Calculated properties

As₂Ga₂In₂PSb [#6] | GGA-PBE (remark: doubtful: it includes the strain energy of another functional's geometry) | mixing enthalpy with respect to Pmn21 InGaAsSb and Pmn21 InGaAsP 14.84 meV atom⁻¹
TiSnS4 [P-3m1], neutral S vacancy (next to 3 Ti), 24-atom cell | PBE+D3(BJ) | net spin magnetic moment per cell 1.931 μ_B | largest single-site spin moment (m_max) 0.426 μ_B
Ge₂N₈SiSn₃ [#8] | GGA-PBE | enthalpy of formation 0.12 eV atom⁻¹
rock-salt CsCl [Fm-3m], (001) surface, 10.4 Å film | GGA-PBEsol | ⟨d_NN⟩ 3.419 Å | extent of the slab's atomic coordinates along the surface normal 6.841 Å | shortest interatomic distance 3.418 Å
BiLuOS₂ [#129] | PBE+D3(BJ) | mean atomic volume 20.7 Å^3/atom
ordered In₀.₈Al₀.₂Sb [#8], substitutional Pb impurity at the In site (site 1 of 4), 1 of 12 replaced | r2SCAN meta-GGA | a 15.25 Å | cell parameter along the b axis 4.609 Å | lattice parameter c 11.27 Å | mean dopant-site bond length (CN = 4) 2.965 Å | per-atom volume change ΔV/V_0 1.762 %
ordered Ge₁.₅Sn₁.₅N₄ [#5] | HSE06@PBE | calculated energy band gap 1.51 eV
CN₂Ti₃(010) [#65], 6.4-Å-thick slab | GGA-PBEsol | N(E) within ~0.2 eV of E_F 0.268 states/eV per atom
AlOCl [Pmmn], sheet, 1 layer | HSE06@PBE | calculated energy band gap 7.37 eV
3C-BaO₃Ru | PW91 | mean atomic volume 13.1 Å^3/atom [lab value: BaO3Ru (R-3m): volume = 13.78 Å³/atom (diffraction)]
zinc-blende ZnSe [F-43m], (110) surface, 8.0 Å film | GGA-PBE | CBM depth below vacuum 3.89 eV [lab value: electron affinity = 4.12 eV ((110) face, photoemission ionisation energy minus band gap)]
CaMnSi(100) [#129], 9.7-Å-thick slab | DFT-LDA | magnetization M 0.60 μB per atom
CuSb₃Zr₂ [#115] | GGA-PBEsol | a 3.877 Å | lattice parameter c 8.555 Å [lab value: a = 3.94 Å (powder X-ray diffraction)]
AlO₄ScZn(112̄0) [#160], 4.8-Å-thick slab | r2SCAN meta-GGA | CBM depth below vacuum 2.50 eV
AlNiRuTa [#99] | GGA-PBEsol | bulk modulus K 211 GPa
ordered PbSe₀.₅S₀.₅ [#123] | GGA-PBE | frequency of the highest optical mode at Γ in the computed cell 105.0 cm^-1 | mixing enthalpy with respect to Fm3̄m PbS and Fm3̄m PbSe 14.08 meV atom⁻¹